Formula, Symmetry, System, Method, Remark, "Calculated direct gap Eg,dir [eV]", expt.
S, Cmme, at 1.5 GPa, AK13, -, 1.525, -
BaMgPO4F, C2/c, -, DFT-PBEsol, -, 5.279, -
SrS2, I4/mcm, at 3 GPa, hybrid DFT (HSE06), -, 2.931, -
KGaSi, "P63/mmc, #194", -, hybrid DFT (HSE06), -, 1.042, -
NaAlAsH, "P63mc, #186", at p = 12 GPa, PBEsol+D3(BJ)-ATM, -, 2.659, -
AsSeBr, "P21/m, #11", -, B3LYP, -, 2.131, -
Sr2ScNbO6, "Fm-3m, #225", -, DD-r2SCANH, -, 5.012, -
InNbO4, C2/m, -, hybrid DFT (HSE06), -, 5.610, -
AgAlO2, I-42d, -, hybrid DFT (HSE06), -, 2.642, -
ZnWO4, P2/c, -, hybrid DFT (HSE06), -, 4.424, -
CdPb3S3Se, R3m, on the lattice of CdHg3S3Se, sX-LDA, "doubtful: a control may not isolate what it is meant to, or may not be quite as described", 0.786, -
ordered ZnS0.25Se0.75, "P3m1, #156", at p = 4.5 GPa, mTASK, -, 3.363, -
B4AsSb3, "I-42m, #121", -, PBEsol+D3, -, 0.868, -
wurtzite gallium phosphide, -, at p = 1 GPa, GW (G0W0@PBE), -, 2.060, "GaP (P63mc): band gap 2.19 eV (nanostructure, film, 10 K, photoluminescence excitation)"
Be2Hg4TeSe5, "Cm, #8", "biaxial ε∥ = -1.5%, (001) plane", WC, doubtful: the gap is so narrow that the bands may be crossed or inverted, 0.126, -
α-lead(II) oxide, "P4/nmm, #129", "biaxial ε∥ = +3%, (110) plane", hybrid DFT (HSE06), -, 3.055, "unstrained PbO (P4/nmm): smallest direct gap 2.84 eV (300 K, optical absorption)"
SrAg6F8, R-3, +3% uniaxial strain along [1-100], DFT (LDA), -, 0.727, -
ordered Cd0.5Hg0.5S, "P-4m2, #115", at p = 8 GPa, hybrid DFT (HSE06), -, 1.342, -
YRhTe, "F-43m, #216", -, HSEsol+SOC, -, 0.726, -
BaSrAuBi, F-43m, -, hybrid DFT (HSE06), -, 1.175, -
GaAlPBi, "Pmm2, #25", in the GaAlPSb lattice, sX-LDA, doubtful: the gap is so narrow that the bands may be crossed or inverted, 0.092, -
Na2La4Ta2S11O, "P1, #1", at p = 6 GPa, hybrid DFT (HSE06), -, 2.232, -
palladium sulfate, "C2/c, #15", -, DFT-PBEsol, -, 1.139, -
Hf2SnSe6, "P-3m1, #164", "biaxial ε∥ = +1%, (0001) plane", N12-SX, -, 1.856, -
LaAgCdSb2, "P3m1, #156", at p = 4 GPa, DFT-PBEsol, doubtful: the gap is so narrow that the bands may be crossed or inverted, 0.706, -
CaSnTeO6, P312, -, hybrid DFT (HSE06), -, 4.819, -
Ra2LaSbO6, "R-3, #148", +1.5% axial strain in the [11-20] direction, DFT-PBEsol, -, 3.807, -
NaIn3P2Te2, "P-4m2, #115", -, GAM, -, 0.409, -
4H-silicon carbide, -, "biaxial ε∥ = -2.4%, (0001) plane", DFT-PBEsol, -, 3.131, "unstrained SiC (cubic, F-43m): smallest direct gap 6.0 eV (300 K)"
CsRbTe2, Pmc21, "+2% biaxial strain in the (001) plane, other dimensions held", vdW-DF-cx, -, 1.104, -
Cd3ZnSeTe3, "R3m, #160", -, DD-r2SCANH, -, 1.552, -
AuAlS2, "R-3m, #166", -, evGW@r2SCAN, -, 3.149, -